Ru2TiSi in Fm-3m | DFT-HSE06 | theoretical band gap 0.70 eV [experiment: band gap 0.24 eV (polycrystal)]
cubic WZnBa₂O₆ in #225, using the r²SCAN-relaxed structure | LC-ωPBE | theoretical band gap 9.80 eV
SrBi2O6 in P-31m, on the r2SCAN structure | HSE06 with spin-orbit coupling | theoretical band gap 2.81 eV [experiment: optical gap 2.0 eV (diffuse reflectance)]
hexagonal Hg₃AsS₄Br in #186, using the r²SCAN-relaxed structure | TASK | theoretical band gap 2.34 eV [experiment: optical gap 2.43 eV (taken as an indirect gap, at room temperature, from a Tauc plot of absorption, on a single crystal)]
KCu4AsS4 in P21 | r2SCAN0 | theoretical band gap 3.33 eV
trigonal ZrSeS in #156, r2SCAN+rVV10 optimized structure | HLE17 | theoretical band gap 1.01 eV [experiment: ZrSeS (alloy, P-3m1): band gap 1.32 eV (optical absorption)]
monoclinic Bi₃O₄Cl in #15 | revPBE+D3 | theoretical band gap 2.29 eV [experiment: optical gap 2.79 eV (at an unstated temperature, on a powder)]
rhombohedral B₄C in #166, using the r²SCAN-relaxed structure | an optimally tuned hybrid | theoretical band gap 2.72 eV [experiment: band gap 2.09 eV (optical measurements)]